DFT results

formula & symmetry & method & formation energy per atom [eV/atom] & expt. \\
\hline
CuZr$_{2}$ & I4/mmm, #139 & DFT (LDA) & -0.12 & formation enthalpy = -32.85 kJ/mol (high-temperature calorimetry) \\